Simulation summary

W2VTi [P4/mmm]; HSE06; mean atomic volume 15.1 A^3/atom
SnCd3STe3 [Pm]; r²SCAN; lowest optical phonon frequency at Γ (imaginary shown as negative) 35.76 cm^-1
GaZn2CuTe4 [I-42m], +1.6% biaxial strain in the (100) plane; MACE-MPA-0 (machine-learned potential) (remark: without LO-TO splitting); maximum zone-center phonon frequency (no LO-TO splitting) 182 cm^-1
Mg2TiCd [P4/mmm]; HSE06 (remark: not the ground state; without LO-TO splitting); maximum zone-center phonon frequency (no LO-TO splitting) 270 cm^-1
BeHgS2 [P-4m2], -0.75% uniaxial strain along [001]; PBEsol; total energy per atom referenced to zero strain 0.229 meV per atom; uniaxial stress σ (positive in tension) -0.484 GPa
Pt5ScS [P4/mmm]; SevenNet-l3i5 (machine-learned potential); enthalpy of formation -0.61 eV/atom
Na2PdF3Br [Amm2]; OFR2 (remark: doubtful: the gap is so narrow that the bands may be inverted); effective mass of electrons 0.82 m_e
AuMg3N [Pm-3m]; PET-OMAD-S (machine-learned potential); incompressibility 86 GPa
BeTe [Fm-3m]; LDA (VWN); density of states within about 0.2 eV of the Fermi energy 0.310 states/eV per atom; average electron speed at the Fermi level 6.576 10⁵ m/s
Bi4O7 [P-1], -2% biaxial strain in the (001) plane; HSE12+SOC; calculated energy gap 2.45 eV [measured: unstrained Bi4O7 (P-1): band gap 1.89 eV (optical gap quoted from earlier work)]
K3OBr [P4/mbm]; HSE06; calculated energy gap 2.15 eV
Au5Ti [P-62m]; optB88-vdW; mean atomic volume 17.8 A^3/atom
Ca2Ga3Al [Cm]; BLYP (remark: doubtful: it includes the strain energy of another functional's geometry); enthalpy of formation -0.47 eV/atom
Al2NaLiS4 [I-4]; PET-MAD-S 1.6 (machine-learned potential); lowest optical phonon frequency at Γ (imaginary shown as negative) 112.6 cm^-1
MoPAs [Cmc21], -1.5% biaxial strain in the (001) plane; HSE06; calculated energy gap 0.00 eV
PbIn2Br2I2 [C2/m]; r²SCAN; minimum distance from Pb to its nearest neighbors 3.053 angstrom; distance from Pb to its farthest first-shell neighbor 3.234 angstrom
Au2ZnGeS4 [I-42m]; r²SCAN; enthalpy of formation -0.29 eV/atom
Mg2S3O [P21]; MACE-MPA-0 (machine-learned potential); mean atomic volume 17.0 A^3/atom
PbPdF6 [R-3]; AM05; orientationally averaged electronic relative permittivity ε_r,∞ 3.808; n_∞ (orientational average) 1.951
RuSi [Pnma]; r²SCAN; mass density 7.986 g cm⁻³; mean nearest-neighbor separation 2.436 angstrom; unit-cell edge length a 5.733 angstrom; lattice parameter b 2.963 angstrom; lattice parameter c 6.323 angstrom; mean distance between the ruthenium site and the 10 closest atoms 2.641 angstrom [measured: RuSi (cubic): density 8.246 g/cm³]
MgLa2InN [P4/mmm]; HSE06; incompressibility 72 GPa
Pb2CGe [P3m1]; r²SCAN; enthalpy of formation 0.98 eV/atom
SrBaGe4As4 [P2/m]; vdW-DF3-opt1 (remark: without LO-TO splitting); maximum zone-center phonon frequency (no LO-TO splitting) 211 cm^-1
FePd7 [Fm-3m]; r2SCAN+rVV10; net magnetization 0.76 μ_B/atom